DFT results

Task: estimate the PBEsol result for a Cd dopant on a vanadium site in beta-BaV₂P₄O₁₄ (1 of 4 replaced).
Answer: theoretical widest DOS gap near the Fermi level E_F 1.996 eV and theoretical energy gap between occupied and unoccupied states 0.000 eV

Q: What does HSE06@PBE give for a Se dopant on a F site in rutile magnesium difluoride (doped at 1 in 16, biaxially strained by -1% in the (001) plane)?
A: The theoretical widest DOS gap near the Fermi level E_F is 3.149 eV, the theoretical energy gap between occupied and unoccupied states is 1.832 eV, the total magnetization of the cell is 1 μB and the maximum spin magnetic moment on a single atom is 0.367 μB.
Experiment gives undoped MgF2 (P42/mnm) an optical gap of 11.8 eV (single crystal).

Q: What does HSE06 give for a Fe dopant on a vanadium site in monoclinic VOF₂ (vanadyl difluoride) (space group Cc) (1 of 8 replaced) (remark: doubtful)?
A: The theoretical widest DOS gap near the Fermi level E_F is 2.080 eV.

Q: What does HSE06 give for a Cu dopant on a Ti site in karrooite (magnesium dititanate) (space group Cmcm) (12.5% Cu substitution)?
A: The theoretical widest DOS gap near the Fermi level E_F is 2.000 eV, the theoretical energy gap between occupied and unoccupied states is 1.620 eV, the total magnetization of the cell is 1 μB and the maximum spin magnetic moment on a single atom is 0.731 μB.
In experiments on undoped MgTi2O5 (Cmcm), the band gap is 3.6 eV (298 K).

Task: estimate the GW (G0W0@r2SCAN) result for trigonal Ga₁₁GeSe₆S₆ (space group P3) (distant pair).
Answer: theoretical widest DOS gap near the Fermi level E_F 1.202 eV and theoretical energy gap between occupied and unoccupied states 1.202 eV

Task: estimate the RS-DDH result for a Br dopant on an O site (site 3 of 3) in monoclinic Ba₂WO₃F₄ (space group Cc) (1 of 12 replaced).
Answer: theoretical widest DOS gap near the Fermi level E_F 3.488 eV, theoretical energy gap between occupied and unoccupied states 3.033 eV, total magnetization of the cell 1 μB and maximum spin magnetic moment on a single atom 0.694 μB

Task: estimate the HSE06 result for a Zr dopant on a Ti site (site 1 of 2) in hexagonal barium titanium oxide (space group P6₃/mmc) (1 of 6 replaced).
Answer: theoretical widest DOS gap near the Fermi level E_F 3.442 eV and theoretical energy gap between occupied and unoccupied states 3.442 eV
In the lab, undoped BaTiO3 (tetragonal, P4mm) shows a band gap of 3.2 eV.

Task: estimate the DD-RSH-CAM result for A-type yttrium(III) oxide.
Answer: theoretical widest DOS gap near the Fermi level E_F 6.960 eV and theoretical energy gap between occupied and unoccupied states 6.960 eV
When Y2O3 (bixbyite, Ia-3) is measured, the band gap is 5.5 eV.

Q: What does LDA give for a neutral N-site vacancy in cubic AlB₃N₄ (space group P-43m) (64-site supercell)?
A: The theoretical widest DOS gap near the Fermi level E_F is 2.352 eV and the theoretical energy gap between occupied and unoccupied states is 0.000 eV.

Q: What does HSE06 give for an In dopant on a Bi site in dreyerite (bismuth orthovanadate) (1 of 8 replaced)?
A: The theoretical widest DOS gap near the Fermi level E_F is 3.847 eV and the theoretical energy gap between occupied and unoccupied states is 3.847 eV.

Task: estimate the HSE06 result for a neutral P antisite on the Sb site (site 2 of 4) in triclinic GaAl₂PSb₂ (space group P1) (24-site supercell).
Answer: theoretical widest DOS gap near the Fermi level E_F 1.067 eV and theoretical energy gap between occupied and unoccupied states 1.067 eV

Q: What does r2SCAN give for monoclinic YAgW₂O₈ (space group C2/m)?
A: The theoretical widest DOS gap near the Fermi level E_F is 3.329 eV and the theoretical energy gap between occupied and unoccupied states is 3.329 eV.

Q: What does HSE06 give for ilmenite NiTiO3 (space group R-3) (remark: not the ground state)?
A: The theoretical widest DOS gap near the Fermi level E_F is 4.069 eV, the theoretical energy gap between occupied and unoccupied states is 4.069 eV and the maximum spin magnetic moment on a single atom is 1.740 μB.
As measured, it has an ordered moment of 2.25 μB (ilmenite, for Ni).

Task: estimate the HSE06 result for an Au dopant on a Mg site in triclinic Mg₂Pb₅Se₇ (space group P-1) (1 of 4 replaced).
Answer: theoretical widest DOS gap near the Fermi level E_F 0.790 eV and theoretical energy gap between occupied and unoccupied states 0.000 eV

Q: What does r2SCAN+rVV10 give for a neutral Mn-site vacancy in spinel manganese(IV) oxide (24-site supercell) (remark: not the ground state)?
A: The theoretical widest DOS gap near the Fermi level E_F is 0.636 eV and the theoretical energy gap between occupied and unoccupied states is 0.066 eV.
In experiments on undoped MnO2 (P42/mnm), the band gap is 0.26 eV (powder).

Q: What does HSE06 give for a Sr dopant on a K site (6-fold site) in monoclinic K₂NaBP₂ (space group C2/m) (1 of 12 replaced)?
A: The theoretical widest DOS gap near the Fermi level E_F is 2.295 eV, the theoretical energy gap between occupied and unoccupied states is 0.000 eV, the total magnetization of the cell is 0.996 μB and the maximum spin magnetic moment on a single atom is 0.052 μB.

Task: estimate the DD-r2SCANH result for a P dopant on a N site (site 1 of 4) in monoclinic Ba₂TaN₃ (space group C2/c) (1 of 12 replaced).
Answer: theoretical widest DOS gap near the Fermi level E_F 2.984 eV and theoretical energy gap between occupied and unoccupied states 2.984 eV

Q: What does HSE06 give for a neutral Te-site vacancy (site 2 of 5) in a sheet of HfTe₅ (hafnium pentatelluride) (30-site supercell) (remark: doubtful)?
A: The theoretical widest DOS gap near the Fermi level E_F is 0.616 eV and the theoretical energy gap between occupied and unoccupied states is 0.616 eV.

Task: estimate the revM06 result for a C dopant on a Zn site in wurtzite zinc(II) sulfide (space group P6₃mc) (1 of 24 replaced) (remark: doubtful).
Answer: theoretical widest DOS gap near the Fermi level E_F 2.888 eV
Measurements on undoped ZnS (2H, P63mc) find a band gap of 3.91 eV (2 K, gap at Gamma).

Task: estimate the PBEsol result for Ag5PO4Se (space group P4/nmm).
Answer: theoretical widest DOS gap near the Fermi level E_F 0.212 eV and theoretical energy gap between occupied and unoccupied states 0.212 eV

Task: estimate the LDA result for a Te dopant on a Hf site in 1T-hafnium disulphide (space group P-3m1) (1 of 9 replaced).
Answer: theoretical widest DOS gap near the Fermi level E_F 1.140 eV and theoretical energy gap between occupied and unoccupied states 1.140 eV
Measurements on undoped HfS2 (1T layered, P-3m1) find a band gap of 2.0 eV.

Task: estimate the r2SCAN result for a neutral O-site vacancy (site 1 of 3) in rhombohedral DyAl₃B₄O₁₂ (space group R32) (40-site supercell).
Answer: theoretical widest DOS gap near the Fermi level E_F 1.032 eV and theoretical energy gap between occupied and unoccupied states 0.401 eV

Task: estimate the PBE0 result for a Fe dopant on a Cu site in monoclinic RaCuB₂O₅ (space group C2) (1 of 6 replaced) (remark: doubtful).
Answer: theoretical widest DOS gap near the Fermi level E_F 2.719 eV

Task: estimate the PBEsol result for a Cu dopant on a Ge site in tetragonal GeSe₂ (germanium(IV) selenide) (space group I-42d) (1 of 10 replaced) (remark: doubtful: it relaxed to a cell whose proportions differ from the given one's by over 8%).
Answer: theoretical widest DOS gap near the Fermi level E_F 0.783 eV and theoretical energy gap between occupied and unoccupied states 0.000 eV
When undoped GeSe2 (amorphous, glass) is measured, the optical gap is 2.24 eV (approximate).